Calculated properties

When Zr6RhAu5 (C2/m) is calculated with r2SCAN, the volume is 19.4 Å³/atom. When orthorhombic Co3Si4 (cobalt silicide) (No. 62) is calculated with r2SCAN, the volume is 11.9 Å³/atom. When orthorhombic Ir3InB2 (iridium indium boride) (No. 51) is calculated with r2SCAN, the volume is 12.8 Å³/atom. We ran r2SCAN on tetragonal Ti-V-Rh compound Ti3VRh12 (No. 123) and found that its volume is 13.8 Å³/atom. We ran r2SCAN on orthorhombic Li4SrCaSi2O8 (No. 57) and found that its volume is 10.8 Å³/atom. When monoclinic V-Al compound V4Al5 (No. 12) is calculated with r2SCAN, the volume is 14.8 Å³/atom. When orthorhombic LaCuSnSe3 (lanthanum copper tin selenide) (No. 63) is calculated with r2SCAN+rVV10, the volume is 25.3 Å³/atom. We ran r2SCAN on tetragonal V-W-Ir compound V2WIr3 (No. 123) and found that its volume is 14.1 Å³/atom. When hexagonal Hf6GaSb2 (hafnium gallium antimonide) (No. 189) is calculated with r2SCAN, the volume is 21.1 Å³/atom. When hexagonal AuPbSb (gold lead antimonide) (No. 186) is calculated with r2SCAN+rVV10, the volume is 26.9 Å³/atom. We ran r2SCAN+U on monoclinic Cs3FeO3 (cesium iron oxide) (No. 14) and found that its volume is 23.9 Å³/atom. We ran r2SCAN on monoclinic Sr2CuReO6 (strontium copper rhenium oxide) (No. 12) and found that its volume is 12.6 Å³/atom. We ran r2SCAN on tetragonal La-Pt-Au compound La2Pt2Au (No. 127) and found that its volume is 23.9 Å³/atom. We ran r2SCAN+rVV10 on C12H14AgN7O3 (C2/c) and found that its volume is 9.0 Å³/atom. We ran r2SCAN+rVV10 on C6H8ClCuN2 (C2/c) and found that its volume is 9.9 Å³/atom. When it is measured, the volume is 10.47 Å³/atom (200 K, diffraction). When rhombohedral Mg-Ni-Ga compound Mg2Ni3Ga2 (No. 166) is calculated with r2SCAN, the volume is 14.1 Å³/atom.